| Crystal | Symmetry | System | Theory | Remark | Result | measured |
|---|---|---|---|---|---|---|
| MnGa2S4 | No. 82 | - | r²SCAN | without LO-TO splitting | maximum zone-center phonon frequency (no LO-TO splitting) 357 cm-1 | - |
| CdGeN2 | No. 122 | - | WC | - | lowest zone-centre optic mode frequency (negative when imaginary) 116.4 cm-1 | - |
| MgZn4Se3Te2 | No. 8 | - | SevenNet-0 (machine-learned potential) | - | ΔHf -0.71 eV/atom | - |
| BaAg2SiS4 | No. 23 | - | GGA-PBEsol | doubtful | relative permittivity εr (electronic contribution, averaged over directions) 6.734; mean long-wavelength refractive index 2.595 | - |
| V5Si | No. 166 | - | TM | - | ΔHf -0.20 eV/atom | - |
| AgCd2GaSe4 | No. 121 | - | r²SCAN | - | electron effective mass m* 0.10 m_e | - |
| SiS2 | P42/nmc | - | r2SCAN+D3(BJ) | - | atomic volume 20.7 Å³/atom | SiS2 (I-42d): volume 21.34 Å³/atom (diffraction) |
| ZrCoZn | No. 63 | uniaxial strain ε = -1.6% along [001] | r²SCAN | - | lattice parameter a 4.024 Å; lattice parameter b 8.984 Å; lattice parameter c 5.004 Å; crystal density 7.914 g/cm³; mean nearest-neighbour distance 2.567 Å; shortest center-to-vertex distance in the Zr coordination polyhedron 2.678 Å | - |